Calculated properties

Cu₂CaBaSi₂ [P3̄m1, no. 164] was studied in LDA, where its DOS within ~0.2 eV of E_F equals 0.685 states/eV per atom.

TiO₃ [P6₃22, no. 182] (fixed IrO₃ cell) was studied in SCAN (remark: doubtful: the run may have ended in a false, metastable or unconverged electronic or spin state), where its DOS within ~0.2 eV of E_F equals 1.585 states/eV per atom and its maximum spin magnetic moment on a single atom equals 0.000 μB.

RuAu₂Br₆ [R3̄, no. 148] (fixed Ag₂RuBr₆ cell) was studied in TM, where its DOS within ~0.2 eV of E_F equals 0.929 states/eV per atom, its spin polarisation in the vicinity of the Fermi level equals -27.88 % and its maximum spin magnetic moment on a single atom equals 0.634 μB.

CuLi₅ [P4/mmm, no. 123] (fixed Ag₅Cu cell) was studied in WC, where its DOS within ~0.2 eV of E_F equals 0.418 states/eV per atom.

La4Pd2Zn2BC [I4/mmm] (-2.4% uniaxial strain along [100]) was studied in rVV10, where its DOS within ~0.2 eV of E_F equals 0.669 states/eV per atom.

LaIn2HgSi [I4mm] was studied in GGA-PBEsol, where its DOS within ~0.2 eV of E_F equals 0.449 states/eV per atom, its elastic constant C11 equals 79.60 GPa, its elastic constant C12 equals 65.13 GPa, its elastic constant C13 equals 56.23 GPa, its elastic constant C33 equals 63.07 GPa and its elastic constant C44 equals -1.30 GPa.

Within HISS, LaCuTe [P4/nmm] is found to have a DOS within ~0.2 eV of E_F of 0.139 states/eV per atom.

Within r²SCAN, B1 cadmium selenide (+2.4% biaxial strain parallel to (110), zero out-of-plane strain) is found to have a DOS within ~0.2 eV of E_F of 0.151 states/eV per atom, an average Fermi velocity of 2.964 10⁵ m/s, a strain energy per atom of 12.43 meV per atom and an average in-plane stress (tensile positive) of 3.409 GPa.

TiHfSe₂Te₂ [P3m1, no. 156] ((0001)-plane biaxial strain: +1%) was studied in optB88-vdW, where its DOS within ~0.2 eV of E_F equals 0.296 states/eV per atom, its strain energy per atom equals 1.517 meV per atom and its average in-plane stress (tensile positive) equals 1.030 GPa.

Within MN15-L, Co2MnNiB2 [Fmm2] (remark: doubtful) is found to have a DOS within ~0.2 eV of E_F of 0.786 states/eV per atom, a spin polarisation in the vicinity of the Fermi level of 38.58 % and a maximum spin magnetic moment on a single atom of 3.757 μB.

Within rVV10, ZrPt₂S₄Te₂ [P3m1, no. 156] (fixed Hf₂ZrS₄Te₂ cell) is found to have a DOS within ~0.2 eV of E_F of 0.198 states/eV per atom.

Ni₂Sc₂Te [P6̄m2, no. 187] (fixed Y₂Ni₂Te cell) was studied in GGA-PBEsol (remark: doubtful), where its DOS within ~0.2 eV of E_F equals 1.304 states/eV per atom.

Within r²SCAN, SnV [P6/mmm, no. 191] is found to have a DOS within ~0.2 eV of E_F of 0.772 states/eV per atom, a ħω_p (directional average) of 2.872 eV, an unscreened plasma energy in the basal plane of 3.308 eV, a ħω_p,c of 1.689 eV, a bulk resistivity × MFP, directional mean of 17.29 10⁻¹⁶ Ω m² and a ρ_0λ within the basal plane of 13.22 10⁻¹⁶ Ω m².

Within HSE, AgIr₂ScB₂ [Cmmm, no. 65] is found to have a DOS within ~0.2 eV of E_F of 0.311 states/eV per atom.

HfTa3Rh4 [Cm] (-0.8% biaxial strain in the (001) plane) was studied in GGA-PBEsol, where its DOS within ~0.2 eV of E_F equals 0.760 states/eV per atom, its strain energy per atom equals 2.600 meV per atom and its average in-plane stress (tensile positive) equals -3.327 GPa.

Within r²SCAN, Ta₂Ba₂Se₂OF₂ [I4/mmm, no. 139] (fixed Ba₂V₂Se₂OF₂ cell) is found to have a DOS within ~0.2 eV of E_F of 0.345 states/eV per atom.

Within vdW-DF3-opt1, Au₂Nb [I4/mmm, no. 139] is found to have a DOS within ~0.2 eV of E_F of 0.740 states/eV per atom and an average Fermi velocity of 3.439 10⁵ m/s.

Within HISS, γ′-trinickel aluminide [Pm3̄m, no. 221] ((110)-plane biaxial strain: +1.2%) is found to have a DOS within ~0.2 eV of E_F of 0.218 states/eV per atom, a spin polarisation in the vicinity of the Fermi level of 25.12 %, a maximum spin magnetic moment on a single atom of 0.555 μB, a strain energy per atom of 3.817 meV per atom and an average in-plane stress (tensile positive) of 4.348 GPa. Experimentally, unstrained Ni3Al (cubic Cu3Au type (L1_2), Pm-3m) has an ordered moment of 0.075 μB (for Ni, magnetisation).

Within GGA-PBEsol, GaCr [Cmcm, no. 63] is found to have a DOS within ~0.2 eV of E_F of 0.944 states/eV per atom, an average Fermi velocity of 2.173 10⁵ m/s, a spin polarisation in the vicinity of the Fermi level of 42.27 % and a maximum spin magnetic moment on a single atom of 0.784 μB.

Within r²SCAN, Sr₂N₂Cl [C2/c, no. 15] ((001)-plane biaxial strain: -3%) is found to have a DOS within ~0.2 eV of E_F of 0.422 states/eV per atom, a strain energy per atom of 11.41 meV per atom and an average in-plane stress (tensile positive) of -3.345 GPa.

TbOF [P4/nmm] (on the lattice of ErOF) was studied in r²SCAN, where its DOS within ~0.2 eV of E_F equals 1.599 states/eV per atom, its spin polarisation in the vicinity of the Fermi level equals -99.96 % and its maximum spin magnetic moment on a single atom equals 5.893 μB.

Li₃Zn [Pm3̄m, no. 221] (fixed ZnAg₃ cell) was studied in HSE, where its DOS within ~0.2 eV of E_F equals 0.358 states/eV per atom and its average Fermi velocity equals 8.933 10⁵ m/s.

RuTiAl [I4mm] (+4.5% shear strain between [110] and [001]) was studied in vdW-DF2, where its DOS within ~0.2 eV of E_F equals 1.256 states/eV per atom, its average Fermi velocity equals 1.714 10⁵ m/s, its spin polarisation in the vicinity of the Fermi level equals -1.92 % and its maximum spin magnetic moment on a single atom equals 0.218 μB.

Within GGA-PBEsol, WGeSi [P6̄2m, no. 189] (fixed RuGeSi cell) (remark: doubtful) is found to have a DOS within ~0.2 eV of E_F of 0.530 states/eV per atom.